Calculated properties

r2SCAN+rVV10 gives CrS2 [P-3m1] a volume of 17 Å³ per atom.
r²SCAN predicts that Hf5ZnSb3 [P63/mcm] has a volume of 20 Å³ per atom.
r²SCAN gives Li2B2S5 [Cmcm, no. 63] a volume of 20 Å³ per atom. When it is measured, the volume is 19.45 Å³/atom (diffraction).
r2SCAN+rVV10 gives Na3BeH5 [I4/mcm] a volume of 11 Å³ per atom.
r²SCAN gives Ba3Ga3NbSi2O14 [P321, no. 150] a volume of 14 Å³ per atom.
r2SCAN+U+rVV10 gives the calcium molybdenum oxide Ca3Mo2O7 [Cc, no. 9] a volume of 13 Å³ per atom.
r²SCAN predicts that K3OCl [Pnma, no. 62] has a volume of 27 Å³ per atom.
r²SCAN predicts that In2GeSe [I-42d, no. 122] has a volume of 30 Å³ per atom.
r²SCAN predicts that the Ac-Ni-Ga compound AcNiGa3 [I4mm, no. 107] has a volume of 20 Å³ per atom.
r²SCAN predicts that Na3LaO3 [Pm-3m] has a volume of 16 Å³ per atom.
r²SCAN gives the iron copper germanide Fe2CuGe2 [Pmma, no. 51] a volume of 14 Å³ per atom. When Fe2CuGe2 (Pmma) is measured, the volume is 13.39 Å³/atom (diffraction).
r²SCAN predicts that ScNi3Si2 [C2/m] has a volume of 13 Å³ per atom.